DFT results

According to SevenNet-0 (machine-learned potential), L21 Co2FeSi (remark: without LO-TO splitting) has a maximum zone-center phonon frequency (no LO-TO splitting) of 323 cm-1.
According to vdW-DF, monoclinic Lu2Te3 in P21/m has a volume of 35.8 Å^3/atom.
According to DFT (r2SCAN), tetragonal TaTe4 in P4/mcc (+0.8% strain applied along the [001] axis) has a volume of 30.5 Å^3/atom. When unstrained TaTe4 (P4cc) is measured, the volume is 28.89 Å³/atom (diffraction).
At the WC level, Ru2CuAl3 in P4/mmm shows a volume of 13.2 Å^3/atom.